Computed values

According to BLYP, a Bi(S) center in rock-salt calcium sulfide (x_Bi = 6.25%) has a total spin magnetic moment of the cell of 1 μ_B and a highest spin magnetic moment among all atomic sites of 0.292 μ_B. According to DFT-PBEsol, the (010) face of monoclinic Cs2HfS3 (P21/m, no. 11) (slab thickness = 7.7 Å) has an EA of 1.86 eV. At the DFT-PBEsol level, a N(O) center (site 2 of 3) in orthorhombic Ru3PtO8 (Cmmm, no. 65) (x_N = 3.12%) (remark: doubtful: the average over energy may be far from the value at the Fermi level itself, and can even change the other way) shows a density of states N(E) averaged over approximately EF ± 0.4 eV of 0.518 states/eV per atom. At the DFT (LDA) level, rhombohedral bismuth telluride (R-3m, no. 166) shows a V/N of 33.2 A^3/atom. In experiments on Bi2Te3 (R-3m), the volume is 33.87 Å³/atom (diffraction). At the DFT-PBE level, hexagonal MgIn5 (P-62m, no. 189) shows a unit-cell parameter a of 5.828 Å and a c-axis length of 5.401 Å. At the DFT-PBE level, the (110) face of zinc-blende Si0.5Ge0.5 (F-43m, no. 216) (hydrogen-terminated film, 7.9 Å thick) shows an EA of 3.33 eV. At the DFT-PBEsol level, the (11-20) face of rhombohedral ordered AlP0.5As0.5 (R3m, no. 160) (slab thickness = 3.9 Å) shows a valence band maximum below the vacuum level of 5.85 eV. According to DFT-PBEsol, monoclinic PdTa2S2Se4 (Cm, no. 8) has a density of states N(E) averaged over approximately EF ± 0.2 eV of 0.146 states/eV per atom. At the DFT-PBE level, the (11-20) face of trigonal ordered Mg0.5Cd0.5Se (P3m1, no. 156) (slab thickness = 8.6 Å) shows a surface energy of 0.31 J m-2. According to DFT-PBEsol, a Cu(Sb)^0 center (4-fold site) in tetragonal LaCuSb2 (P4/nmm, no. 129) (32-site supercell, all Δμ = 0 relative to the elemental phases) has a defect formation energy of 2.08 eV. At the PET-OMat-S (machine-learned potential) level, the (100) surface of ZrCuSiAs (P4/nmm) (7.3 Å film) shows a surface energy of 1.54 J m-2. At the DFT-PBE level, the (100) face of monoclinic ordered PbS0.8Se0.2 (C2/m, no. 12) (slab thickness = 6.2 Å) shows a nearest-neighbor distance averaged over all atoms of 2.746 Å, a z_max − z_min of the slab's atomic positions of 4.816 Å and a shortest nearest-neighbor distance of 2.719 Å. According to DFT-PBE, monoclinic ordered Hf0.5Zr0.5O2 (P21, no. 4) has a V/N of 11.9 A^3/atom. According to DFT-PBEsol, a V(Sn)^0 center in rhombohedral TiSn3S7Te (R3m, no. 160) (24-site supercell, all Δμ = 0 relative to the elemental phases) (remark: doubtful: it includes the strain energy of another functional's geometry) has a defect formation energy of 2.07 eV. According to DFT-PBEsol, Hf4TaVNb2N8 (Fmm2) has a formation energy per atom of -1.61 eV atom⁻¹. At the WC level, a P(Se) center (site 1 of 3) in tetragonal ordered Cd0.8Zn0.2Se (I-4m2, no. 119) (x_P = 10%) (remark: doubtful) shows a total spin magnetic moment of the cell of 0.334 μ_B and a highest spin magnetic moment among all atomic sites of 0.139 μ_B. At the DFT-PBEsol level, tetragonal Sr2TiNbO6 (I4/m, no. 87) shows a density of states N(E) averaged over approximately EF ± 0.4 eV of 0.206 states/eV per atom. At the DFT (LDA) level, a two-dimensional crystal of monoclinic SnGeSb4Se8 (C2/m, no. 12) (number of layers: 2) shows an EA of 5.26 eV. At the DFT-PBEsol level, the (100) face of orthorhombic YNiSi3 (Cmmm, no. 65) (slab thickness = 3.9 Å) shows a density of states N(E) averaged over approximately EF ± 0.2 eV of 0.591 states/eV per atom. According to DFT-PBEsol, the (11-20) face of rhombohedral ordered Sn0.25Si0.25Ge0.5 (R3m, no. 160) (hydrogen-terminated film, 6.2 Å thick) has a valence band maximum below the vacuum level of 4.68 eV. According to HSE06@PBE, a two-dimensional crystal of monoclinic Sb6SSe2Te6 (Cm, no. 8) (layer number N = 1) has a calculated minimum direct band gap of 1.256 eV. At the DFT-PBEsol level, a N(O) center in rutile titanium dioxide (P42/mnm, no. 136) (1 out of 16) (remark: doubtful) shows a total spin magnetic moment of the cell of 1 μ_B and a highest spin magnetic moment among all atomic sites of 0.515 μ_B. At the DFT (r2SCAN) level, the (111) face of c-silicon (hydrogen-terminated film, 9.4 Å thick) shows a film thickness t between the outermost non-hydrogen atom centers of 7.020 Å and a shortest distance between non-H atoms of 2.351 Å. At the PET-OMat-S (machine-learned potential) level, the (010) face of monoclinic ordered Hf0.5Zr0.5S2 (P21/c, no. 14) (slab thickness = 6.3 Å) shows a surface energy of 0.28 J m-2.